According to r2SCAN+rVV10, a two-dimensional (2D) nanosheet of monoclinic Ge2SeTe (space group P21/m) (thickness of 2 layers) has a cleaving energy of 0.50 J/m². At the PBE level, a (11-20)-oriented surface of rhombohedral Na3YCl6 (sodium yttrium chloride) (space group R-3) (10.5 Å thick film) (remark: doubtful: it includes the strain energy of another functional's geometry) shows a specific surface energy of 0.28 J/m². At the HSE06@PBE level, a (001)-oriented surface of rock-salt yttrium nitride (space group Fm-3m) (9.8 Å thick film) shows a calculated minimum direct band gap of 1.400 eV. When bulk YN (Fm-3m) is measured, the smallest direct gap is 1.45 eV (powder, optical absorption edge). At the PBE level, LiPdGa2 (space group Fm-3m) shows an electronic DOS in a window of about ±0.4 eV centered on the Fermi energy of 0.248 states/eV per atom. At the PBEsol level, a (110)-oriented surface of chalcopyrite BeSnAs2 (11.9 Å thick film) shows a calculated minimum direct band gap of 0.733 eV. At the PBEsol level, a (11-20)-oriented surface of trigonal TiWN (space group P3m1) (4.5 Å thick film) shows an electronic DOS in a window of about ±0.2 eV centered on the Fermi energy of 0.662 states/eV per atom. At the PBEsol+D3 level, monoclinic As2Se3 (arsenic selenide) (space group C2/m) shows a calculated band gap E_g of 0.49 eV. As measured, As2Se3 (amorphous) has an optical gap of 1.7 eV (optical absorption edge). According to PBEsol, O substituting for N (next to 3 Ge) in Ge3Si3N8 (space group R3) (1 in 16) (remark: doubtful) has a substitution energy E_sub of -0.08 eV.